Within BEEF-vdW, In2Ga3As4Sb [R3m, no. 160] is found to have a V/N of 28 Å3/atom. Within DFT-LDA, TiCuAl [P63/mmc, no. 194] is found to have a V/N of 14 Å3/atom. Bi2O2Te [I4/mmm, no. 139] (+3% strain applied along the [001] axis) was studied in DFT (PBEsol), where its V/N equals 20 Å3/atom. La3CuN3 [P4/mmm, no. 123] was studied in vdW-DF, where its V/N equals 19 Å3/atom. Within SCAN, Mg5Pd [P4/mmm] is found to have a V/N of 20 Å3/atom. Within r²SCAN+rVV10, Hg3Zn5S5Se3 [P3m1, no. 156] (-2.4% (0001) biaxial strain) is found to have a V/N of 22 Å3/atom. Within PBEsol0, SrCaAu2As2 [Imm2] is found to have a V/N of 23 Å3/atom. BaIn2Ga2 [I4/mmm, no. 139] (+1.2% (110) biaxial strain) was studied in HSE06 hybrid DFT, where its V/N equals 27 Å3/atom. D022 TaAl3 [I4/mmm, no. 139] (-0.5% (100) biaxial strain) was studied in DFT (PBEsol), where its V/N equals 15 Å3/atom. When unstrained TaAl3 (I4/mmm) is measured, the volume is 15.75 Å³/atom (293 K, diffraction). Within r2SCAN meta-GGA, Ba2AlTaO6 [Fm-3m, no. 225] (at a pressure of 15 GPa) is found to have a V/N of 12 Å3/atom. Within SevenNet-l3i5 (machine-learned potential), Y3Sc2In2N7 [I4/mmm, no. 139] is found to have a V/N of 14 Å3/atom. Cd4ZnSeTe4 [R3m, no. 160] was studied in PET-OMat-S (machine-learned potential), where its V/N equals 34 Å3/atom.